Simulation summary

Calculations on cubic AlIn3F6 (space group Fm-3m) with DFT (r2SCAN) yield a formation energy relative to the convex hull of 113 meV per atom, a cohesive energy of 4.16 eV/atom and a volumetric mass density of 4.76 g/cm^3.
Calculations on Ir2Cu3Zn3 (space group Pmmm) with DFT (r2SCAN) yield a 400–700 nm absorption cross section per volume of a sphere in water in the small-particle limit of 18 μm²/μm³ and a 700–1350 nm absorption cross section per volume of a sphere in water in the small-particle limit of 5.2 μm²/μm³.
With DFT (r2SCAN), we obtain for trigonal RhAgTeO6 (space group P-31c) a DOS at the Fermi level of 0.48 per eV per atom.
Calculations on rhombohedral V3Nb3Sb2 (space group R32) with DFT (r2SCAN) yield an absorptive part ε2 of the interband dielectric function averaged from 800 to 2500 nm of 49.
Calculations on KDyMgBr6 (space group P-31c) with r2SCAN+rVV10 yield a splitting of the top two valence bands of 0.00 eV.
With DFT (r2SCAN), we obtain for orthorhombic AlYB4 (space group Pbam) an average atomic basin volume of yttrium from Bader analysis of 12.9 Å3, an average atomic basin volume of aluminum from Bader analysis of 4.9 Å3 and an average atomic basin volume of boron from Bader analysis of 10.9 Å3.
With r2SCAN+U, we obtain for trigonal SnPuRbBr6 (space group P312) a formation energy relative to the convex hull of 16 meV per atom and a volumetric mass density of 4.16 g/cm^3.
With DFT (r2SCAN), we obtain for K3Tl2RhO6 (space group C2/m) a formation energy relative to the convex hull of 0.0 meV per atom, a cohesive energy of 3.66 eV/atom, a volumetric mass density of 6.80 g/cm^3 and a ΔEf with SOC of -1.210 eV/atom.
With r2SCAN+rVV10, we obtain for cubic PbLi6I8 (space group Fm-3m) a per-atom electron population of the occupied Pb(6s) states of 2.0, a mean energy of the filled lead 6s states measured from the valence band edge of -6.71 eV, a per-atom electron population of the occupied Pb(6p) states of 1.7, a per-atom electron population of the occupied I(5p) states of 5.6 and a mean energy of the filled iodine 5p states measured from the valence band edge of -1.86 eV.
With r2SCAN+rVV10 shifted to the HSE06 gap, we obtain for triclinic C12H15ClN2OS (space group P-1) an E_onset (direct absorption, α = 1/μm) of 4.54 eV, a computed optical absorption onset relative to Eg of 0.17 eV, an E_onset (direct absorption, α = 10/μm) of 5.17 eV, an α_dir(589 nm) of 0.00 per μm and a limiting efficiency of a 0.5-micrometre-thick solar cell based on the direct absorption spectrum of 0.0 %.
With r2SCAN + spin-orbit coupling, we obtain for CuCl (space group Fm-3m) a spin-splitting energy ΔE (VB) of 0.00 meV, an α (VB spin splitting) of 0.00 eV Å, a CB spin splitting of 0.00 meV and a conduction band spin splitting parameter αc of 0.00 eV Å.
Calculations on monoclinic RhI3 (space group C2/m) with hybrid DFT (HSE06) yield a computed bandgap of 1.9 eV. When it is measured, the optical gap is 1.2 eV (powder).